ZnS (R3m): theory against experiment

Volume
- measured: 19.85 Å³/atom (15-layer polytype, diffraction)
- calculated, B3LYP: 20.77 Å³/atom